Calculated properties

According to WC, Pt2Mo-type VNi2 in Immm has a volume of 11.0 Å³ per atom. Experiment gives VNi2 (Immm) a volume of 11.57 Å³/atom (diffraction).

At the SevenNet-0 (machine-learned potential) level, Hf3ZrTi2N6 in C2/m shows a volume of 11.2 Å³ per atom.

According to MACE-MPA-0 (machine-learned potential), CrMoB4 in Immm has a volume of 8.4 Å³ per atom.

According to GFN1-xTB (tight binding), InGa2Al3P6 in P31m has a volume of 22.4 Å³ per atom.

At the SevenNet-l3i5 (machine-learned potential) level, Pt12PdAu2 in C2/m shows a volume of 16.0 Å³ per atom.

At the PBEsol level, Sn2Al2FeMn in P-4m2 shows a volume of 16.6 Å³ per atom.

According to PBE+D3(BJ), WHfMo2S5Se3 in Pm has a volume of 19.1 Å³ per atom.

At the SevenNet-l3i5 (machine-learned potential) level, GeTiO4 in P321 shows a volume of 20.3 Å³ per atom.

At the rev-vdW-DF2 level, α-GeSe in Pnma shows a volume of 23.4 Å³ per atom. When it is measured, the volume is 22.91 Å³/atom (diffraction).

According to PBE, SnPb4SeTe3S in Imm2 has a volume of 32.2 Å³ per atom.

According to PET-MAD-S 1.6 (machine-learned potential), gallite (GaCuS2) has a volume of 18.6 Å³ per atom. In the lab, GaCuS2 (I-42d) shows a volume of 18.75 Å³/atom (diffraction).

At the PET-MAD-S 1.6 (machine-learned potential) level, hexagonal Pd2Ge in P-62m shows a volume of 15.1 Å³ per atom.